DFT results

| formula | symmetry | case | functional | remark | result | experimental value |
|---|---|---|---|---|---|---|
| In2SeS | P-3m1 | sheet, 2 layers | PBE+D3(BJ) | - | cleavage energy 0.31 J/m² | - |
| tetragonal WGeSi | #107 | - | PBE | - | volume 14.6 Å³ per atom | - |
| cubic LiAg2Cd | #225 | (110)-oriented surface, d_slab = 11.7 Å | revPBE+D3(BJ) | doubtful | density of states within about 0.2 eV of the Fermi level 0.340 states/eV per atom | - |
| trigonal ordered Ge0.75Si0.25 | #156 | substitutional P on the Si site (P_Si) (site 2 of 2), 12.5% P doping | LDA | - | calculated gap between filled and empty levels 0.000 eV | - |
| rhombohedral Ta2W2Mo | #160 | substitutional Ti on the Mo site (Ti_Mo), substituted fraction x = 1/7 | revPBE | - | density of states within about 0.4 eV of the Fermi level 0.589 states/eV per atom | - |
| WC-type niobium(III) nitride | - | (11-20)-oriented surface, d_slab = 7.4 Å | r2SCAN | - | density of states within about 0.2 eV of the Fermi level 0.507 states/eV per atom | - |
| rock-salt indium(II) selenide | #225 | - | PW91 | - | density of states within about 0.2 eV of the Fermi level 0.513 states/eV per atom; mean Fermi velocity 8.190 10⁵ m/s | - |
| rhombohedral Li9PN2 | #166 | - | r2SCAN+D3(BJ) | - | mean electron mass 0.38 electron masses | - |
| trigonal InGaAlP3 | #156 | (11-20)-oriented surface, d_slab = 5.9 Å | HSE06@PBE | - | ionization potential 5.91 eV | - |
| trigonal Mg2ZnO3 | #164 | substitutional Au on the Zn site (Au_Zn), substituted fraction x = 1/4 | rSCAN | - | net spin moment of the cell 1 μB; largest spin moment on one atom 0.519 μB | - |
| orthorhombic ordered Al0.75Ga0.25P0.25Sb0.75 | #38 | - | PBEsol | doubtful | shear modulus (Hill average) 28.47 GPa; Young's modulus (Hill average) 73.27 GPa; Poisson's ratio (Hill average) 0.287; Vickers hardness (empirical estimate) 4.299 GPa; longitudinal speed of sound in a polycrystal 4.747 km/s; transverse speed of sound in a polycrystal 2.595 km/s | - |
| orthorhombic ordered Sc0.6Al0.1Ga0.3N | #38 | - | PBE | - | hole mass (harmonic mean over directions) 0.307 m_e; energy of mixing from Sc3Ga2N5 and Sc3Al2N5 in the I4/mmm structure 0.549 meV/atom | - |
| cubic Al2Ru | #225 | (110)-oriented surface, d_slab = 8.2 Å | LDA | - | calculated band gap 0.00 eV | bulk Al2Ru (Fddd): band gap 0.3 eV (polycrystal, 95% dense, Arrhenius fit of resistivity above 500 K) |
| TaNb3C4 | Pm-3m | - | LDA | - | energy of formation -0.67 eV per atom | - |
| trigonal ordered Cd0.25Mg0.75S0.75Te0.25 | #156 | - | HSE06@PBE | - | calculated widest gap near the Fermi level 1.747 eV; calculated gap between filled and empty levels 1.747 eV | - |
| Ta2O5 | Pmmn | (010) surface, 13.0 Å film | AM05 | - | electron affinity 4.53 eV | Ta2O5 (phase not stated): electron affinity 3.3 eV |
| TaC | P63mc | - | r2SCAN | - | lattice constant a 3.412 Å; lattice constant c 11.07 Å | - |
| AgTaS3 | Cmcm | neutral Ag-on-Ta antisite, 30-atom cell, from the pure elements | PET-OMat-S (machine-learned potential) | - | defect formation energy 4.49 eV | - |
| monoclinic ordered YTa0.5Nb0.5O4 | #5 | - | r2SCAN+D3(BJ)-ATM | - | mean electronic relative permittivity 4.397; long-wavelength refractive index (mean over directions) 2.097 | - |
| B27 titanium monosilicide | - | neutral vacancy on the Ti sublattice (V_Ti), 32 atoms per supercell | PBE | - | density of states within about 0.4 eV of the Fermi level 0.505 states/eV per atom | - |
| tetragonal perovskite strontium hafnium oxide | - | - | MACE-MPA-0+D3(BJ) (machine-learned potential) | - | volume 13.7 Å³ per atom | - |
| rhombohedral NbSTe | #160 | isolated sheet, 1-layer slab | PBE+D3(BJ) | - | mean distance to the nearest neighbour 2.577 Å; height between the outermost atoms 3.380 Å; lattice constant a 3.483 Å | - |
| orthorhombic HfTa2C3 | #71 | (001)-oriented surface, d_slab = 4.8 Å | r2SCAN | - | surface energy 4.11 J/m² | - |
| orthorhombic TaNb2Co8Ni | #25 | - | LDA | doubtful: it includes the strain energy of another functional's geometry | energy of formation -0.26 eV per atom | - |